Compound	Space group	Method	Volume [Å³ per atom]	experiment
triclinic Sr15ZnIn16O40 (strontium zinc indium oxide)	P1	r2SCANh	15.3	-
antiperovskite Mn3ZnN	Pm-3m	r2SCAN meta-GGA	12.3	volume = 11.88 Å³/atom (diffraction)
orthorhombic Cs2VSe3 (cesium vanadium selenide)	Cmcm	r2SCAN+rVV10	33.6	-
orthorhombic AcTaO4 (actinium tantalum oxide)	Cmc21	r2SCAN meta-GGA	14.2	-
monoclinic Er2C2Se	C2/c	r2SCAN meta-GGA	17.5	-
tetragonal Ta2Se (tantalum selenide)	P4/nmm	r2SCAN+D4	19.1	volume = 18.67 Å³/atom (diffraction)
AgZnInTe3	C2221	r2SCAN+rVV10	31.6	-
MnWO4	P2/c	r2SCAN+rVV10	11.3	volume = 11.58 Å³/atom (diffraction)
rhombohedral Gd2C (gadolinium carbide)	R-3m	optB86b-vdW	23.1	-
orthorhombic Nb2Cu intermetallic	Fmmm	GGA-PBEsol	15.5	-
Cd4TeS3	R3m	r2SCAN+rVV10	27.2	-
tetragonal Sr2GaTaO6 (strontium gallium tantalum oxide)	I4/m	HSE06 hybrid DFT	12.2	volume = 12.27 Å³/atom (298 K, diffraction)
tetragonal Li2Sr3Sn5 intermetallic	P4/mbm	r2SCAN meta-GGA	27.7	-
monoclinic FeZr3I3 (iron zirconium iodide)	P21/m	r2SCAN+rVV10	27.4	-
orthorhombic Ba2LaO3 (barium lanthanum oxide)	Immm	r2SCAN meta-GGA	19.6	-
orthorhombic Nb4B3C2	Cmcm	r2SCAN meta-GGA	10.6	volume = 10.55 Å³/atom (diffraction)